Computed values

1. Y3LaO4I4 in I4mm, No. 107: PBE+D3(BJ) compression modulus 35 GPa
2. HfSi4C5 (100) in I-4, No. 82, 7.1 Å film: r2SCAN meta-GGA ionization energy 5.2 eV
3. ZnSiO3 in C2/m, No. 12, neutral interstitial oxygen (O_{i}), 30-atom cell: PBE0 (remark: doubtful) calculated max. energy gap near E_F 2.922 eV
4. SnGe2N4 in Cc, No. 9, substitutional iron on the germanium site (Fe_{Ge}) (site 2 of 2), 25% Fe: DFT (PBEsol) total spin magnetic moment of the cell 4 Bohr magnetons, maximum local spin moment 3.106 Bohr magnetons
5. HfCr3N4 in Pm-3m, Nb substituting for Cr, 1 in 12: MACE-MPA-0 (machine-learned potential) (remark: not the ground state) energy of substitution -1.1 eV
6. W2Ta2S3TeSe4 in P3m1: rVV10 average DOS within approximately ±0.4 eV of the Fermi level 0.428 states/eV per atom, mixing energy relative to W2Ta2S3Se5 and W2Ta2S3Te5 in the P3m1 structure 9.801 meV/atom
7. MoP in P-6m2: PET-OMAD-S (machine-learned potential) volume 14 Å³/atom; vs measured: volume = 14.35 Å³/atom (diffraction)
8. CuNaO in I4/mmm, No. 139, neutral oxygen vacancy (V_{O}), 36-atom cell: DFT (PBE) maximum atomic displacement in the host lattice 0.157 Å